How well do first-principles methods describe NaAlGe (P4/nmm)?

### Resistivity at 300 K
| source | value | notes |
|---|---|---|
| expt. | 300 μΩ cm | anti-PbFCl type, tetragonal, single crystal, in the basal plane, 300 K, four-terminal resistivity |
| PBEsol | 134.1 μΩ cm | calculated |